GGA-PBEsol predicts that SrV2PdSe8 [P-3] (remark: without LO-TO splitting) has a highest zone-center phonon of 388 cm⁻¹.

r²SCAN predicts that CaMnSe2O8 [C2/m] (on the lattice of CaMnS2O8) (remark: without LO-TO splitting) has a highest zone-center phonon of 961 cm⁻¹.

r²SCAN predicts that BaFeTeO6 [P312] has a lattice constant c of 5.780 Å and a density of 5.175 g/cm³.

r²SCAN predicts that rutile-type ZrO2 [P42/mnm] (+2% biaxial strain in the (001) plane) has a volume of 13 Å³ per atom. Experimentally, unstrained ZrO2 (P21/c) has a volume of 11.74 Å³/atom (diffraction).

HSE06 gives Mg2Hg2S3Se [P3m1] (constrained to the Mg2Cd2S3Se lattice) a computed band gap of 1.2 eV.

optB88-vdW gives Rh5Sn3 [Cmmm] (remark: doubtful: it includes the strain energy of another functional's geometry) a formation energy of -0.2 eV per atom.

LDA gives RuB [Immm] (remark: doubtful: it includes the strain energy of another functional's geometry) an energy relative to the P-6m2 structure of 27.20 meV/atom.

HSE06 gives Au4In7Pd [P-43m] a volume of 23 Å³ per atom.